r2SCAN+SOC gives Ni2P (I4/mcm) (at 8 GPa) a volume of 10.8 Å³/atom. When Ni2P (P-62m) at ambient pressure is measured, the volume is 11.17 Å³/atom (diffraction).
hybrid DFT (HSE06) gives B1 indium(III) nitride (+3% uniaxial deformation along [110]) a calculated smallest direct gap of 1.564 eV, an energy relative to the unstrained cell of 9.482 meV/atom and a uniaxial stress, positive in tension of 7.897 GPa. Experimentally, unstrained InN (P63mc) has a band gap of 0.7 eV (photoluminescence).
mBEEF predicts that V4TaZr (F-43m) has a volume of 15.4 Å³/atom.
DFT (PBEsol) gives silver indium diselenide (AgInSe2) (R3m) a formation energy of -0.31 eV/atom. Experiment gives AgInSe2 (I-42d) a formation enthalpy of -241.8 kJ/mol.
DFT (PBEsol) gives AgF2H (P63/mmc) (+4.5% shear deformation between [1-100] and [0001]) an energy relative to the unstrained cell of 0.317 meV/atom and a shear stress of 0.168 GPa.
DFT (PBEsol) predicts that In3Al2As5 (Imm2) has a lowest optical phonon at the zone centre (negative if imaginary) of 46.95 cm⁻¹, a mean lattice thermal conductivity at 300 K of 13.21 W/(m K) and a mean lattice thermal conductivity at 300 K with a single isotope of each element of 13.22 W/(m K).
revM11 predicts that P2Se (P21/m) (biaxial ε∥ = -0.75%, (001) plane) has a calculated band gap of 4.35 eV.
PBEsol+D3(BJ) gives CdSnZn2Te4 (I-4) (+0.75% uniaxial strain along [001]) a calculated band gap of 0.41 eV.
DFT (r2SCAN) predicts that Y2SiS (R-3m) has a density of states within about 0.2 eV of the Fermi level of 0.232 states/eV per atom and a mean Fermi velocity of 4.727 10⁵ m/s.
DFT (r2SCAN) predicts that SnZn2GeP4 (I-4) has a calculated band gap of 1.40 eV.
MACE-MPA-0 (machine-learned potential) predicts that HgZnCd3Se4Te (Cm) has a bulk modulus of 40 GPa.
hybrid DFT (HSE06) predicts that AlIn3NSb3 (Cm) has a density of states within about 0.2 eV of the Fermi level of 0.271 states/eV per atom.